Simulation summary

Within HSE, O6 Pt1 Ta1 Zn1 (P42nm, No. 102) is found to have a calculated lowest direct bandgap of 0.15 eV.

Within HSE, Cr1 Mn2 O4 (C2/c, No. 15) is found to have a calculated lowest direct bandgap of 2.69 eV.

Within GW (G₀W₀@HSE06), Mo1 Nb1 O4 (Cmmm, No. 65) is found to have a calculated lowest direct bandgap of 1.25 eV, a calculated Eg^SOC of 1.05 eV, a Z_VBM of 0.75 and a quasiparticle weight at the conduction band minimum of 0.77.

C12H44Cl12In2N6O4 (P-1, No. 2) was studied in HSE, where its calculated lowest direct bandgap equals 5.47 eV and its calculated Eg^SOC equals 5.46 eV.

Within HSE, C21H16O3 (P21, No. 4) is found to have a calculated lowest direct bandgap of 3.52 eV and a calculated Eg^SOC of 3.52 eV.

Br4 K2 Np1 O2 (C2/m, No. 12) was studied in r2SCAN+rVV10, where its calculated lowest direct bandgap equals 1.28 eV and its calculated Eg^SOC equals 0.92 eV.

Within HSE, Cs3 H15 N4 (I-43d, No. 220) is found to have a calculated lowest direct bandgap of 5.23 eV and a calculated Eg^SOC of 5.20 eV.

Cs1 Fe2 Rb1 Se4 (C2, No. 5) was studied in r2SCAN+rVV10, where its calculated lowest direct bandgap equals 1.32 eV.

Within r²SCAN, Cu1 Pu2 Rb1 S4 (Cmcm, No. 63) is found to have a calculated lowest direct bandgap of 0.50 eV and a calculated Eg^SOC of 0.41 eV.

At3 Cs2 K1 (P-3m1, No. 164) was studied in r2SCAN+rVV10, where its calculated lowest direct bandgap equals 3.58 eV, its calculated Eg^SOC equals 2.76 eV and its calculated direct band gap with SOC equals 2.76 eV.

Within r2SCAN+rVV10, Ba3 Ge1 P4 (Pnma, No. 62) is found to have a calculated lowest direct bandgap of 0.92 eV.

Ca1 F8 Li2 Pu1 (I-4, No. 82) was studied in HSE, where its calculated lowest direct bandgap equals 4.15 eV.

Within HSE, Fe1 O8 V3 (C2, No. 5) is found to have a calculated lowest direct bandgap of 1.45 eV.

Within HSE, Ba5 In4 S7 Te4 (Imm2, No. 44) is found to have a calculated lowest direct bandgap of 2.05 eV, a calculated Eg^SOC of 1.97 eV and a calculated direct band gap with SOC of 1.97 eV. As measured, Ba5 In4 S7 Te4 (Imm2) has a band gap of 2.13 eV (optical absorption edge).

Within r2SCAN+rVV10, I2 Mg2 Te1 (R-3m, No. 166) is found to have a calculated lowest direct bandgap of 2.91 eV and a calculated Eg^SOC of 1.86 eV.

O4 Pd1 Pu1 (P21/c, No. 14) was studied in r2SCAN+U, where its calculated lowest direct bandgap equals 0.62 eV and its calculated Eg^SOC equals 0.31 eV.

Rb2ZrIBr5 (I4mm) was studied in HSE, where its calculated lowest direct bandgap equals 3.21 eV, its calculated Eg^SOC equals 2.94 eV and its calculated direct band gap with SOC equals 2.94 eV.

Within r2SCAN+U+rVV10, Br5 Cu1 K1 Pb1 (C2/c, No. 15) is found to have a calculated lowest direct bandgap of 0.31 eV and a calculated Eg^SOC of 0.24 eV.

Within HSE, Cs2 F6 Mn1 (Fm-3m, No. 225) is found to have a calculated lowest direct bandgap of 5.76 eV.

Within HSE, Sr2H3F (Pmc21) is found to have a calculated lowest direct bandgap of 5.38 eV and a calculated Eg^SOC of 5.15 eV.

Fe1 H1 O4 P1 (Pnma, No. 62) was studied in r2SCAN+U, where its calculated lowest direct bandgap equals 3.51 eV.

Within r²SCAN, La2 O7 Ti2 (C2/m, No. 12) is found to have a calculated lowest direct bandgap of 4.60 eV. In experiments on La2 O7 Ti2 (monoclinic perovskite, P21), the band gap is 3.8 eV.

K2PdF4 (C2/m) was studied in HSE, where its calculated lowest direct bandgap equals 4.44 eV, its calculated Eg^SOC equals 4.28 eV and its calculated direct band gap with SOC equals 4.36 eV.

Within HSE, Ag5 Bi1 Se4 (Immm, No. 71) is found to have a calculated lowest direct bandgap of 0.82 eV, a calculated Eg^SOC of 0.43 eV and a calculated direct band gap with SOC of 0.64 eV.

CuBSe2 (Pna21) was studied in HSE, where its calculated lowest direct bandgap equals 2.92 eV and its calculated Eg^SOC equals 2.57 eV.

Chevrel-phase MgMo3Se4 (P-1, No. 2) was studied in r²SCAN, where its calculated lowest direct bandgap equals 1.50 eV.

tridymite-type AlPO4 (P63mc, No. 186) was studied in HSE, where its calculated lowest direct bandgap equals 7.13 eV and its calculated Eg^SOC equals 7.12 eV. Experiment gives AlPO4 (phase not stated) an optical gap of 8.1 eV.

Ba2 Pb1 S6 U1 (C2/m, No. 12) was studied in HSE, where its calculated lowest direct bandgap equals 1.76 eV, its calculated Eg^SOC equals 1.08 eV and its calculated direct band gap with SOC equals 1.35 eV.

Cl1 O10 P3 Sr3 (Pnma, No. 62) was studied in HSE, where its calculated lowest direct bandgap equals 7.04 eV and its calculated Eg^SOC equals 7.04 eV.

SrAg2Te2 (P-3m1) was studied in HSE, where its calculated lowest direct bandgap equals 1.77 eV, its calculated Eg^SOC equals 1.51 eV and its calculated direct band gap with SOC equals 1.51 eV.

Within HSE, Cu1 Li2 Nb1 S4 (Pmn21, No. 31) is found to have a calculated lowest direct bandgap of 2.45 eV and a calculated Eg^SOC of 2.42 eV.

Within r²SCAN, Ba1 F8 Sr3 (Pm-3m, No. 221) is found to have a calculated lowest direct bandgap of 7.48 eV.